crystal, space group, system, expt., theory, remark, result
trigonal SnInNaF6, "P312, #149", -, -, DFT-LDA, doubtful: it includes the strain energy of another functional's geometry, energy of formation -2.56 eV per atom
trigonal Ga6P2AsSb3, "P3m1, #156", -, -, PET-OMat-S (machine-learned potential), -, energy of formation -0.20 eV per atom
rhombohedral AlCl3, "R-3, #148", at 1.5 GPa, AlCl3 (C2/m) at ambient pressure: volume = 22.09 Å³/atom (diffraction), CHGNet 0.3.0+D3(BJ) (machine-learned potential), -, volume 20.3 Å³ per atom
rhombohedral MoB3, "R-3m, #166", -, -, optB88-vdW, -, volume 9.3 Å³ per atom
Ba2LuO3F, P4/nmm, -, -, SevenNet-l3i5+D3(BJ) (machine-learned potential), -, shear modulus (Hill average) 38.47 GPa; Young's modulus (Hill average) 99.64 GPa; elastic constant C11 143.0 GPa; elastic constant C12 53.17 GPa; elastic constant C13 52.93 GPa; elastic constant C33 126.8 GPa
monoclinic ZnIn2GeN4, "Pm, #6", -, -, DFT (r2SCAN), -, volume 13.6 Å³ per atom
ScPS, P4/nmm, -, -, DFT-LDA, doubtful, lowest optical phonon at the zone centre (negative if imaginary) -205.5 cm⁻¹
tetragonal Ru2LaSiAs, "I4mm, #107", at 4 GPa, -, DFT (PBEsol), -, density of states within about 0.2 eV of the Fermi level 0.442 states/eV per atom
MgCdO2, R3m, -, -, rVV10, -, mean electron mass 0.17 electron masses
MgZnMo2N4, P-3m1, -, -, DFT (r2SCAN), -, mean electron mass 0.71 electron masses
monoclinic MgNi4Sb, "C2/m, #12", -, -, PBEsol+DMFT, -, largest lasting moment of a d shell in the paramagnet 0.126 μB; largest instantaneous moment of a d shell 0.944 μB; mass enhancement of the quasiparticles 1.509
Ag4Si, Cmmm, -, -, WC, -, calculated band gap 0.00 eV
cubic IrMn3, "Pm-3m, #221", -, "ordered moment = 2.6 μB (L12 (AuCu3 type), for Mn)", DFT (PBEsol), -, density of states within about 0.2 eV of the Fermi level 1.412 states/eV per atom; mean Fermi velocity 3.328 10⁵ m/s; spin polarisation near the Fermi level 7.49 %; largest spin moment on one atom 0.278 μB
Li2MgZnAs2, P-4m2, -, -, DFT (PBEsol), -, hole mass (harmonic mean over directions) 0.188 m_e; shear modulus (Hill average) 39.78 GPa; Young's modulus (Hill average) 95.71 GPa; elastic constant C11 109.1 GPa; elastic constant C12 22.42 GPa
famatinite Cu3SbS4, I-42m, -, -, DFT (r2SCAN), -, lowest optical phonon at the zone centre (negative if imaginary) 73.20 cm⁻¹
rhombohedral ZnFeLu2O6, "R-3, #148", -, -, DFT-LDA, -, density of states within about 0.2 eV of the Fermi level 0.550 states/eV per atom; spin polarisation near the Fermi level -100 %; largest spin moment on one atom 1.668 μB
tetragonal Sc2BaKO6, "P4/mmm, #123", -, -, DFT (PBEsol), -, lowest optical phonon at the zone centre (negative if imaginary) 102.2 cm⁻¹; resistivity from phonons at 300 K (in the basal plane) 49.08 μΩ cm; resistivity from phonons at 300 K (along c) 63.57 μΩ cm; electron-phonon coupling constant λ 0.411; electrons' mean free path at 300 K 2.542 nm
NiAs-type ScTe, -, -, -, DFT (PBEsol), without LO-TO splitting, top optical phonon 229 cm⁻¹
RbMgTeI, P3m1, -, -, DFT (PBEsol), -, long-wavelength refractive index (mean over directions) 2.045; birefringence (extraordinary less ordinary index) -0.090
hexagonal RuB, "P63/mmc, #194", -, -, RPA@r²SCAN, -, energy of formation -0.11 eV per atom
2H-AlCuO2, "P63/mmc, #194", -, -, HSEsol, -, calculated smallest direct gap 3.868 eV
tetragonal ScBaF5, "P4/mmm, #123", on the lattice of BaYF5, -, DFT (r2SCAN), -, mean electronic relative permittivity 2.705; long-wavelength refractive index (mean over directions) 1.645; birefringence (extraordinary less ordinary index) -0.055
monoclinic GaIn6As3Sb4, "Cm, #8", -, -, DFT (PBEsol), without LO-TO splitting, top optical phonon 227 cm⁻¹
NaBiTe2, R-3m, -, -, DFT (r2SCAN), -, lowest optical phonon at the zone centre (negative if imaginary) 61.69 cm⁻¹